First-principles data

* Na6 O2 S1 in P-31m, No. 162: DFT (r2SCAN) atomic volume 20.2 Å³/atom
* Ba2 Ca1 Nb1 O6 in C2/m, No. 12, uniaxially strained by -3% along [100]: hybrid DFT (HSE06) atomic volume 15.1 Å³/atom
* ordered Sn0.25Ge0.75 in R3m, No. 160, biaxially strained by +0.5% in the (0001) plane: GFN1-xTB (tight binding) atomic volume 26.3 Å³/atom
* scrutinyite (lead dioxide), uniaxially strained by +1% along [100]: vdW-DF3-opt2 atomic volume 13.9 Å³/atom [experiment: unstrained PbO2 (Pbcn): volume 13.49 Å³/atom (diffraction)]
* BaCaMg2Au4Sn2 in C222: PET-MAD-S 1.6 (machine-learned potential) atomic volume 24.2 Å³/atom
* Cu2 Hg1 S1 Se1 Sn1 Te2 in P1, No. 1: DFT (r2SCAN) atomic volume 26.4 Å³/atom
* Ca1 Cd1 Cl2 O2 Pb1 in Cm, No. 8: SCAN+rVV10 atomic volume 20.4 Å³/atom
* Cd1 Mn2 O4 Zn1 in I-42m, No. 121: PET-OMat-S (machine-learned potential) (remark: not the ground state) atomic volume 14.3 Å³/atom
* Cl6 Cs1 In1 K2 in R3, No. 146, biaxially strained by +2% in the (0001) plane: DFT (LDA) atomic volume 31.2 Å³/atom
* InAl2N3 in I-4m2, +0.5% biaxial strain in the (001) plane: MACE-MPA-0 (machine-learned potential) atomic volume 12.2 Å³/atom
* Ba2 Co1 Fe1 Mn2 P4 in C222, No. 21, P = 6 GPa: PET-OMAD-S (machine-learned potential) atomic volume 16.4 Å³/atom
* In4AlN5 in R3m, -1.5% uniaxial strain along [1-100]: PET-OMat-S (machine-learned potential) atomic volume 14.9 Å³/atom
* W2VMo in Fm-3m: AM05 atomic volume 14.8 Å³/atom
* Ge1 Si3 Sn2 in I-4m2, No. 119, biaxially strained by +1% in the (001) plane: PET-OMAD-S (machine-learned potential) atomic volume 25.2 Å³/atom
* zincblende gallium nitride: WC atomic volume 11.8 Å³/atom [experiment: GaN (P63mc): volume 11.52 Å³/atom (diffraction)]
* Al2 La2 Se3 Te1 in Pm, No. 6: DFT-PBEsol atomic volume 24.7 Å³/atom
* Cs1 S1 Se1 Y1 in R3m, No. 160: DFT-PBEsol atomic volume 29.7 Å³/atom
* Co2 Nb1 Ti8 V1 in I4/mmm, No. 139: DFT-PBEsol atomic volume 14.9 Å³/atom
* layered lithium niobite, biaxially strained by -2% in the (10-10) plane: HISS atomic volume 9.1 Å³/atom [experiment: unstrained LiNbO2 (P63/mmc): volume 9.66 Å³/atom (diffraction)]
* Na1 P1 Zn1 in P63/mmc, No. 194: PET-OMat-S (machine-learned potential) atomic volume 20.9 Å³/atom
* ordered Ta0.5Nb1.5Se in P4mm, No. 99: vdW-DF-cx atomic volume 18.4 Å³/atom
* Al3 Mg1 Ru2 in P4/mmm, No. 123: OFR2 atomic volume 14.5 Å³/atom
* Rb2PdHg2Cl8 in C2/m: DFT (r2SCAN) atomic volume 28.4 Å³/atom [experiment: volume 27.85 Å³/atom (diffraction)]
* Ba1 H3 Sc3 Sn3 Sr2 in R32, No. 155: MACE-MPA-0 (machine-learned potential) atomic volume 24.2 Å³/atom